crystal	symmetry	measured	theory	compression modulus [GPa]
SrH2	No. 136	SrH2 (P63/mmc): bulk modulus = 42.4 GPa (extrapolated to zero pressure from above about 7 GPa, at room temperature, by x-ray diffraction under compression, on a powder)	PET-MAD-S 1.6 (machine-learned potential)	28
Li2MnV3O8	R3m	-	SevenNet-0 (machine-learned potential)	105